DFT results

* WC-type molybdenum monocarbide: r2SCAN phonon contribution to the basal-plane electrical resistivity at 300 K 7.838 μΩ·cm, phonon-limited electrical resistivity ρ$_{c}$ at 300 K 10.09 μΩ·cm, electron-phonon coupling parameter 0.182, electronic mean free path ℓ at 300 K 22.64 nm [experimental value: MoC (hexagonal): resistivity = 50 μΩ cm; MoC (phase not stated): resistivity = 49 μΩ cm (293 K), electron–phonon coupling constant = 0.67]
* Co1 Ta2 in #140: PBEsol phonon contribution to the basal-plane electrical resistivity at 300 K 39.51 μΩ·cm, phonon-limited electrical resistivity ρ$_{c}$ at 300 K 39.55 μΩ·cm, electron-phonon coupling parameter 0.452, electronic mean free path ℓ at 300 K 3.488 nm
* In in I4/mmm, at 1 GPa: PBEsol phonon contribution to the basal-plane electrical resistivity at 300 K 6.639 μΩ·cm, phonon-limited electrical resistivity ρ$_{c}$ at 300 K 7.188 μΩ·cm, electron-phonon coupling parameter 0.847, electronic mean free path ℓ at 300 K 10.43 nm [experimental value: In (I4/mmm) at ambient pressure: resistivity = 8.33 μΩ cm (in the basal plane, 298 K), electron–phonon coupling constant = 0.805 (inversion of superconducting tunnelling spectra); In (tetragonal, I4/mmm) at ambient pressure: resistivity = 8 μΩ cm (single crystal, along c, 298 K)]
* ZrTiC in R3m: r2SCAN phonon contribution to the basal-plane electrical resistivity at 300 K 24.12 μΩ·cm, phonon-limited electrical resistivity ρ$_{c}$ at 300 K 48.74 μΩ·cm, electron-phonon coupling parameter 0.391, electronic mean free path ℓ at 300 K 5.349 nm
* AlB2-type VB2 in P6/mmm: PBEsol phonon contribution to the basal-plane electrical resistivity at 300 K 8.437 μΩ·cm, phonon-limited electrical resistivity ρ$_{c}$ at 300 K 6.305 μΩ·cm, electron-phonon coupling parameter 0.307, electronic mean free path ℓ at 300 K 9.890 nm [experimental value: resistivity = 13 μΩ cm]
* B11 ZrAg in P4/nmm: PBEsol phonon contribution to the basal-plane electrical resistivity at 300 K 14.12 μΩ·cm, phonon-limited electrical resistivity ρ$_{c}$ at 300 K 15.89 μΩ·cm, electron-phonon coupling parameter 0.270, electronic mean free path ℓ at 300 K 9.197 nm
* Pt1 Rh1 in #141: PBEsol phonon contribution to the basal-plane electrical resistivity at 300 K 7.041 μΩ·cm, phonon-limited electrical resistivity ρ$_{c}$ at 300 K 9.080 μΩ·cm, electron-phonon coupling parameter 0.434, electronic mean free path ℓ at 300 K 5.936 nm
* face-centered cubic palladium, -3% biaxial strain in the (001) plane, other dimensions held: r2SCAN phonon contribution to the basal-plane electrical resistivity at 300 K 7.620 μΩ·cm, phonon-limited electrical resistivity ρ$_{c}$ at 300 K 7.403 μΩ·cm, electron-phonon coupling parameter 0.361, electronic mean free path ℓ at 300 K 8.863 nm [experimental value: unstrained Pd (fcc, Fm-3m): resistivity = 10.8 μΩ cm (273 K)]
* hexagonal NiSe in P63/mmc: r2SCAN phonon contribution to the basal-plane electrical resistivity at 300 K 38.71 μΩ·cm, phonon-limited electrical resistivity ρ$_{c}$ at 300 K 22.42 μΩ·cm, electron-phonon coupling parameter 0.799, electronic mean free path ℓ at 300 K 3.807 nm
* δ′-niobium(III) nitride, at 4 GPa: PBEsol phonon contribution to the basal-plane electrical resistivity at 300 K 14.96 μΩ·cm, phonon-limited electrical resistivity ρ$_{c}$ at 300 K 12.24 μΩ·cm, electron-phonon coupling parameter 0.184, electronic mean free path ℓ at 300 K 16.10 nm [experimental value: NbN (Fm-3m) at ambient pressure: electron–phonon coupling constant = 0.906 (by McMillan's formula); NbN (phase not stated) at ambient pressure: resistivity = 58 μΩ cm; NbN (δ, cubic, B1 (rock-salt), Fm-3m) at ambient pressure: resistivity = 60 μΩ cm]
* rock-salt LaS in Fm-3m, -2% biaxial strain in the (001) plane: PBEsol phonon contribution to the basal-plane electrical resistivity at 300 K 12.28 μΩ·cm, phonon-limited electrical resistivity ρ$_{c}$ at 300 K 14.63 μΩ·cm, electron-phonon coupling parameter 0.359, electronic mean free path ℓ at 300 K 8.798 nm [experimental value: unstrained LaS (NaCl type, Fm-3m): resistivity = 30 μΩ cm]
* hcp Re in P63/mmc: PBEsol phonon contribution to the basal-plane electrical resistivity at 300 K 14.05 μΩ·cm, phonon-limited electrical resistivity ρ$_{c}$ at 300 K 9.928 μΩ·cm, electron-phonon coupling parameter 0.676, electronic mean free path ℓ at 300 K 5.585 nm [experimental value: resistivity = 21.02 μΩ cm (hcp, single crystal, in the basal plane, 300 K), resistivity = 17.63 μΩ cm (hcp, single crystal, along c, 300 K), electron–phonon coupling constant = 0.46 (by McMillan's formula)]